DFT results

DFT (LDA) predicts that Na2HCl (R-3m, No. 166) (+1% (0001) biaxial strain) has a calculated energy band gap of 3.68 eV. DFT (PBE) predicts that Zn2HfSnO6 (R3, No. 146) has an enthalpy of formation of -2.04 eV atom⁻¹. r2SCAN+rVV10 predicts that WMo3O12 (Pm, No. 6) (+2.4% (001) biaxial strain, out-of-plane dimension fixed) has a wavenumber of the lowest-lying optical phonon at the Brillouin zone centre (negative if imaginary) of 37.52 cm^-1. DFT (PBEsol) gives IrCoSi2 (P21, No. 4) (-0.5% (001) biaxial strain) a volume per atom of 12.0 Å³ per atom. revPBE predicts that zinc aluminate spinel (Fd-3m, No. 227) (+3% (001) biaxial strain, out-of-plane dimension fixed) (remark: doubtful) has a hole effective mass (harmonic mean over directions) of 0.869 m₀. DFT (r2SCAN) gives Al8As7Sb (Pm, No. 6) a hole effective mass (harmonic mean over directions) of 0.329 m₀. DFT (PBEsol) gives SnHfGe2 (P-4m2) an enthalpy of formation of 0.34 eV atom⁻¹. WC gives PbZn2S2Se (P3m1) (on the lattice of HgZn2S2Se) a calculated energy band gap of 0.73 eV. DFT (r2SCAN) gives TiWRu2 (P4/mmm, No. 123) (-4.5% (001) biaxial strain, out-of-plane dimension fixed) an average DOS within approximately ±0.2 eV of the Fermi level of 0.600 states/eV per atom, a mean magnitude of the group velocity on the Fermi surface of 5.563 10⁵ m/s, a strain energy of 131.5 meV per atom and an average in-plane stress (tensile positive) of -34.77 GPa. DFT (PBE) gives CsTlF3 (Fm-3m, No. 225) a lattice parameter along the a axis of 9.735 angstrom, a D_calc of 5.677 g cm⁻³, an average nearest-neighbor distance ⟨dNN⟩ of 2.499 angstrom, a distance from fluorine to the closest atom in its first coordination shell of 2.204 angstrom and a longest F bond length in the first coordination shell of 2.204 angstrom. In the lab, it shows a = 9.545 Å (synchrotron powder XRD). WC predicts that SnGeSi (Imma) has a calculated energy band gap of 0.00 eV. DFT (PBE) predicts that La2MnAlO6 (P4/mmm) (at 12 GPa) has a lattice parameter along the a axis of 3.791 angstrom, a unit-cell parameter c of 7.527 angstrom, a D_calc of 6.995 g cm⁻³, an average nearest-neighbor distance ⟨dNN⟩ of 2.034 angstrom, a distance from aluminum to the closest atom in its first coordination shell of 1.842 angstrom and a longest Al bond length in the first coordination shell of 1.896 angstrom. RPBE predicts that SrCaTiMnO6 (Pmmm, No. 47) has a largest atomic spin magnetic moment of 2.595 Bohr magnetons. DFT (PBE) predicts that nickeline (NiAs) (P63/mmc) has a volume per atom of 14.5 Å³ per atom. In the lab, it shows a volume of 14.07 Å³/atom (diffraction). DFT (PBEsol) predicts that GeTi5C5Sn (Cm) has a mean first-shell distance ⟨R⟩ for the Ti site of 2.170 angstrom. PBE+D3(BJ) predicts that Ga5Sb4As (R3m) has an enthalpy of formation of -0.14 eV atom⁻¹.